Calculated properties

| formula | space group | theory | remark | formation energy [eV per atom] | experimental value |
|---|---|---|---|---|---|
| Os2YLaGe2Si4 | Amm2, #38 | GAM | - | -0.41 | - |
| GeI2 | R-3m, #166 | r²SCAN+rVV10 | - | -0.57 | GeI2 (P-3m1): formation enthalpy = -77.83 kJ/mol (powder, 298 K, solution calorimetry) |
| AlZnPdTi | F-43m, #216 | hybrid DFT (HSE06) | - | -0.57 | - |
| Rh3Pt | P4/mmm, #123 | PET-OMat-S (machine-learned potential) | - | -0.02 | - |
| ZnRhHf2 | Fm-3m, #225 | optPBE-vdW | - | -0.46 | - |
| MoV3Si2 | Fmm2, #42 | DFT (r2SCAN) | - | -0.44 | - |
| Mn2Co4Al3In3 | I4/mmm | DFT (PBEsol) | - | -0.09 | - |
| TaLaCa2O6 | R-3, #148 | rev-vdW-DF2 | doubtful: it includes the strain energy of another functional's geometry | -3.33 | - |
| MnP-type PtGe | Pnma | hybrid DFT (HSE06) | - | -0.60 | formation enthalpy = -90.79 kJ/mol (direct synthesis calorimetry) |
| CuBa2O2Cl | R-3m, #166 | DFT (PBEsol) | - | -2.19 | - |
| Sr2BN2Br | R-3m, #166 | DFT-LDA | doubtful: it includes the strain energy of another functional's geometry | -1.62 | - |
| TiAu2Ga | P63/mmc | hybrid DFT (HSE06) | - | -0.26 | - |
| AsP3Te6 | Cm, #8 | rVV10 | - | 0.11 | - |
| BiInRb2Cl6 | R3, #146 | PET-MAD-S 1.6 (machine-learned potential) | - | -1.60 | - |
| Sn4CGe3 | Amm2, #38 | DFT (PBEsol) | - | 0.50 | - |
| TaFeO4 | F222, #22 | vdW-DF-cx | - | -2.40 | - |
| B3GaP4 | P3m1 | DFT-LDA | - | -0.25 | - |
| Ru2W2GeSi7 | P4mm, #99 | DFT (r2SCAN) | - | -0.21 | - |
| HfWVN3 | Imm2 | hybrid DFT (HSE06) | doubtful: a missing or small moment may come from starting with too little spin, or none | -0.86 | - |
| SnAu2InSb2 | P-4m2 | AM05 | - | -0.07 | - |
| SbTaO4 | I41/a, #88 | MACE-MPA-0+D3(BJ) (machine-learned potential) | - | -2.32 | - |
| Mg6InAl | P4/mmm | PET-MAD-S 1.6 (machine-learned potential) | - | -0.06 | - |
| BeSr2P2 | Cmc21, #36 | DFT (PBEsol) | - | -0.92 | - |
| PoSe2 | C2/m, #12 | optB86b-vdW | doubtful: it relaxed to a cell whose proportions differ from the given one's by over 8% | -0.06 | - |
| In3ZnAsTe4 | P1, #1 | PET-OMat-S+D3(BJ) (machine-learned potential) | - | -0.29 | - |
| ordered In0.875Al0.125Sb | F-43m, #216 | DFT-LDA | - | -0.12 | - |
| SnHgAs2 | I-42d, #122 | optB86b-vdW | doubtful: it includes the strain energy of another functional's geometry | 0.04 | - |
| In2TaTi3 | P-3m1, #164 | WC | - | -0.18 | - |
| La2GdPb9 | P-3m1 | SevenNet-l3i5 (machine-learned potential) | - | -0.42 | - |
| Ga2BSb3 | Imm2, #44 | TPSS | doubtful: it includes the strain energy of another functional's geometry | 0.12 | - |
| SnInTe | R-3m, #166 | DFT-LDA | - | -0.20 | - |
| Si3Ge2Sn | P3m1, #156 | MACE-MPA-0 (machine-learned potential) | - | 0.08 | - |